- Nb3Ta5 (#123): DFT-PBEsol mean atomic volume 17.6 Å^3/atom
- bismuth ferrite (BiFeO3) (#99): rev-vdW-DF2 mean atomic volume 13.1 Å^3/atom [experimental value: BiFeO3 (R3c): volume = 12.46 Å³/atom (298 K, diffraction)]
- Bi3Sb2Se (#71): DFT-r2SCAN mean atomic volume 30.9 Å^3/atom
- Al2Cu3 (#166): DFT-PBEsol mean atomic volume 13.0 Å^3/atom
- La2NiAl4Ge2 (I4/mmm), -1.2% biaxial strain in the (100) plane: DFT-PBEsol mean atomic volume 19.4 Å^3/atom
- Sr3ZrTi2O9 (#65), at 6 GPa: DFT-r2SCAN mean atomic volume 12.4 Å^3/atom
- CsUAuTe3 (#63): DFT-r2SCAN mean atomic volume 36.5 Å^3/atom
- TiCoNi4Al8 (P2/m): MACE-MPA-0 (machine-learned potential) mean atomic volume 13.9 Å^3/atom
- In2SbAs (P-4m2), +0.5% uniaxial strain along [110]: DFT (LDA) mean atomic volume 30.7 Å^3/atom
- Mg3GaSn4 (Pmmm), +0.5% biaxial strain in the (001) plane: DFT-r2SCAN mean atomic volume 23.3 Å^3/atom
- PdInSn (#160): DFT-PBEsol mean atomic volume 20.9 Å^3/atom
- Au2Mg3 (#166): SevenNet-l3i5 (machine-learned potential) mean atomic volume 20.2 Å^3/atom
- SrPb2Te3 (P-3m1): DFT-r2SCAN mean atomic volume 36.0 Å^3/atom
- Pd3Se2 (#63): PET-OMat-S (machine-learned potential) mean atomic volume 17.6 Å^3/atom
- Sc3InGaN5 (Imm2), -1.5% biaxial strain in the (001) plane: MACE-MPA-0 (machine-learned potential) mean atomic volume 11.2 Å^3/atom
- Ca4RhAg3 (#166): PET-MAD-S 1.6 (machine-learned potential) mean atomic volume 23.4 Å^3/atom
- V2GaS4 (#141), -2% strain applied along the [110] axis: PET-OMat-S (machine-learned potential) mean atomic volume 18.4 Å^3/atom
- C15 TiCr2, -2.4% strain applied along the [111] axis: DFT-r2SCAN mean atomic volume 13.0 Å^3/atom [experimental value: unstrained TiCr2 (P63/mmc): volume = 14.05 Å³/atom (diffraction)]
- Nb3PdO8 (Cm): DFT-PBEsol mean atomic volume 15.1 Å^3/atom
- BaIrO2 (#63), biaxial ε∥ = +2%, (010) plane: r2SCAN+SOC mean atomic volume 17.7 Å^3/atom
- SrYLuF8 (#5): PET-MAD-S 1.6 (machine-learned potential) mean atomic volume 12.9 Å^3/atom
- NiAs-type scandium monotelluride, biaxial ε∥ = -1%, (10-10) plane: DFT-PBEsol mean atomic volume 24.2 Å^3/atom
- C14H14B2N2O12Pt (#2), at 3 GPa: rVV10 mean atomic volume 8.7 Å^3/atom [experimental value: C14H14B2N2O12Pt (P-1) at ambient pressure: volume = 10.03 Å³/atom (173 K, diffraction)]
- Bi8Te3 (#166), biaxial ε∥ = -1.5%, (0001) plane: GFN1-xTB (tight binding) mean atomic volume 32.1 Å^3/atom
- TiCoGe (#194): DFT-r2SCAN mean atomic volume 13.2 Å^3/atom
- Zr2Au4Mg3 (P-3m1): DFT-HSE06 mean atomic volume 19.1 Å^3/atom
- Sr2AuZn (P21/m): PET-MAD-S 1.6 (machine-learned potential) mean atomic volume 30.2 Å^3/atom
- NaCaTiBiO6 (#216): DFT-r2SCAN mean atomic volume 12.7 Å^3/atom
- Sc3P2Bi (#194), -1.5% strain applied along the [0001] axis: PET-OMat-S (machine-learned potential) mean atomic volume 21.1 Å^3/atom
- HfZrB (#11), ordered, space group P21/m, 54% unlike pairs: DFT-PBEsol mean atomic volume 16.1 Å^3/atom
- Na5InF8 (#166), initial space group R-3m: PBEsol+D3(BJ) mean atomic volume 14.7 Å^3/atom
- B20 cobalt monosilicide (#198), biaxial ε∥ = +3%, (110) plane: DFT-PBEsol mean atomic volume 11.0 Å^3/atom